DFT results

orthorhombic perovskite strontium zirconium trioxide [Pnma] / PBE0, of the electrons alone, at long wavelengths / birefringence 0.008 / refractive index 1.999
Zn3SeS2 [Fdd2] / r2SCAN+rVV10 / shear modulus 33 GPa / Young's modulus 87 GPa
SrIn2O4 [P63] / r2SCANh / volume 17 Å³/atom; vs measured: SrIn2O4 (Pnma): volume 13.10 Å³/atom (diffraction)
La4N3H [R-3m] / r²SCAN / density 6.70 g/cm³ / energy above competing phases 22 meV/atom / cohesive energy 5.35 eV/atom / states at Fermi level 0.47 per eV per atom
cadmium pyroantimonate (Cd2Sb2O7) [Fd-3m] / r²SCAN / electronic permittivity 4.23 / lowest optical vibration at Γ 79 cm⁻¹ / highest vibration at Γ, with the longitudinal shift 831 cm⁻¹
Sr-Ga compound Sr3Ga4 [Immm] / r²SCAN / width of the hyperbolic range of photon energy 0.00 eV / chroma C* 5 / lightness L* 73.6 / redness a* 3 / yellowness b* 4 / least plasma energy over polarisations 2.02 eV
cesium molybdenum selenide (CsMo6Se7) [R-3] / r²SCAN / density 6.09 g/cm³ / energy above competing phases 8 meV/atom / cohesive energy 4.48 eV/atom / states at Fermi level 0.38 per eV per atom; vs measured: density 6.33 g/cm³ (X-ray density from lattice parameters)
magnesium indium gallium telluride (MgInGaTe4) [I-4], temperature: 300 / HSE / lattice thermal conductivity in its best direction at 300 K by the Boltzmann equation in HSE06 5.60 W/(m K) / mean lattice thermal conductivity with one isotope of each element at 300 K by the Boltzmann equation in HSE06 4.88 W/(m K) / share of the heat-carrying phonons' scattering that is by four-phonon collisions at 300 K by the Boltzmann equation in HSE06 10.0 % / free path beyond which half of the heat is carried at 300 K by the Boltzmann equation in HSE06 78.8 nm / lattice thermal conductivity along a at 300 K by the Boltzmann equation in HSE06 5.60 W/(m K) / lattice thermal conductivity along b at 300 K by the Boltzmann equation in HSE06 5.60 W/(m K)
AuAsO4 [C2/c] / HSE / theoretical band gap 3.7 eV
Ge2AsTe4(40-1) surface [C2/m] / r2SCAN+rVV10 / surface energy 0.3 J/m2
strontium lead sulfide (SrPb3S4) [R-3m] / r²SCAN / volume 27 Å³/atom
rubidium molybdenum chloride (RbMo3Cl7) [C2/c] / r2SCAN+U+rVV10 with independent particles and r2SCAN+U+rVV10's gap, at long wavelengths / long-wave birefringence by independent particles 0.032 / long-wave refractive index by independent particles 2.30